According to SCAN, the zinc-blende cadmium(II) telluride(1 1 0) surface (F-43m, no. 216) (11.7-Å-thick slab) has an IP of 5.48 eV. As measured, the (110) surface of CdTe (F-43m) has an ionisation energy of 5.78 eV ((110) face).
According to LDA, the L12 FeNi<sub>3</sub>(1 1 1) surface (4.0-Å-thick slab) (remark: doubtful) has a total DOS at the Fermi energy of 1.337 states/eV per atom.
At the PBE level, the (100) surface of NiFe (C2/m) (16.4 Å film) shows an avg. NN distance r<sub>NN</sub> of 2.458 angstrom, a film thickness (nucleus to nucleus) of 14.30 angstrom and a shortest interatomic distance d<sub>min</sub> of 2.446 angstrom.
According to PET-OMat-S (machine-learned potential), Sc4AlRu3 (Im-3m) has a formation enthalpy of -0.53 eV/atom.
According to PBE, the monoclinic ordered PbS<sub>0.4</sub>Se<sub>0.6</sub>(1 1 0) surface (C2/m, no. 12) (8.2-Å-thick slab) has an IP of 4.68 eV.
According to r2SCAN+D3(BJ), Y3InO6 (Pc) has a volume of 13.5 Å³ per atom.
According to PBE+D3(BJ), a two-dimensional crystal of Cd2AsBr (R3m, rhombohedral) (thickness of 3 layers) has an avg. NN distance r<sub>NN</sub> of 2.645 angstrom, a geometric thickness (center to center of the outermost atoms) of 18.15 angstrom and an average interlayer spacing of 7.138 angstrom.
According to PBEsol, a neutral titanium vacancy (V<sub>Ti</sub>) in B19 TiPt (calculated in a cell of 32 atoms) has a DOS within ~0.4 eV of E<sub>F</sub> of 1.003 states/eV per atom.
At the PBE+D3(BJ) level, a nanosheet of rhombohedral MnGaAlSe<sub>4</sub> (manganese gallium aluminum selenide) (R3m, no. 160) (1 ML) shows a cleaving energy of 0.44 J m⁻².
According to r²SCAN, the (11-20) surface of Sn2Si3C2Ge3 (R3m) (3.7 Å film) has a theoretical direct gap E<sub>g</sub>,dir of 0.501 eV.
According to r²SCAN, the (1 0 0) surface plane of orthorhombic MnCoF<sub>4</sub> (manganese cobalt fluoride) (Cmmm, no. 65) (10.1-Å-thick slab) (remark: not the ground state; doubtful: it includes the strain energy of another functional's geometry) has a surface energy γ of 0.76 J m⁻².
At the HSE06 level, the diamond cubic elemental silicon(1 1 1) surface (Fd-3m, no. 227) (9.4 Å layer with hydrogen surface passivation) shows an electron affinity χ of 3.47 eV.
At the LDA+U level, orthorhombic HfZr<sub>2</sub>TiO<sub>8</sub> (hafnium zirconium titanium oxide) (C222, no. 21) shows a theoretical band gap of 3.17 eV.
At the PBEsol level, the neutral hydrogen interstitial (H<sub>i</sub>) in tetragonal ordered Hf<sub>0.75</sub>Ti<sub>0.25</sub>O<sub>2</sub> (I-42m, no. 121) (24-atom supercell, referenced to the pure elements) shows an E<sub>f</sub> of 1.95 eV.
According to PBEsol, monoclinic K<sub>4</sub>AgAuAs<sub>2</sub> (potassium silver gold arsenide) (C2/m, no. 12) has a density of 4.403 g/cm3, an avg. NN distance r<sub>NN</sub> of 2.935 angstrom, an a-axis lattice constant of 7.710 angstrom, a cell length b of 9.929 angstrom, a c-axis length of 6.021 angstrom and an angle between the a and c axes of the conventional cell of 90.47 °.
According to AM05, monoclinic TiHf<sub>2</sub>NbO<sub>8</sub> (titanium hafnium niobium oxide) (C2/m, no. 12) has a theoretical band gap of 0.00 eV.
According to LDA, the rock-salt silver(I) chloride(0 0 1) surface (16.8-Å-thick slab) (remark: doubtful: it includes the strain energy of another functional's geometry) has a surface energy γ of 0.40 J m⁻².
According to r²SCAN, the (110) surface of rock-salt NaBr (Fm-3m) (6.3 Å film) has a surface energy γ of 0.34 J m⁻². Measurements on NaBr (Fm-3m) find a surface energy of 0.178 J/m² ((001) face, extrapolated to 0 K, cleavage or contact angle).
At the PET-OMat-S (machine-learned potential) level, trigonal InGa<sub>2</sub>Sb<sub>3</sub> (indium gallium antimonide) (P3m1, no. 156) (remark: without LO-TO splitting) shows a maximum zone-center phonon frequency (no LO-TO splitting) of 201 cm⁻¹.
According to HSE06@PBE, a nanosheet of monoclinic WSeTe (Pm, no. 6) (2L) has an electron affinity χ of 3.30 eV.
According to PBE, monoclinic cadmium metastannate (C2/m, no. 12) has a theoretical largest spacing between adjacent energy levels near the Fermi level of 0.862 eV and a theoretical energy gap between occupied and unoccupied states of 0.862 eV. Measurements on CdSnO3 (Pnma) find an optical gap of 3.0 eV (at an unstated temperature).
At the PET-OMAD-S (machine-learned potential) level, monoclinic Hg<sub>4</sub>ZnCdTe<sub>6</sub> (mercury zinc cadmium telluride) (C2, no. 5) shows an incompressibility of 33 GPa.
At the r²SCAN level, Ag10SbPS8 (Cm) shows an electron effective mass of 0.31 m_e.
At the PBE level, the (10-10) surface plane of trigonal Sc<sub>2</sub>InN<sub>3</sub> (scandium indium nitride) (P-3m1, no. 164) (8.5-Å-thick slab) shows an electron affinity χ of 3.46 eV.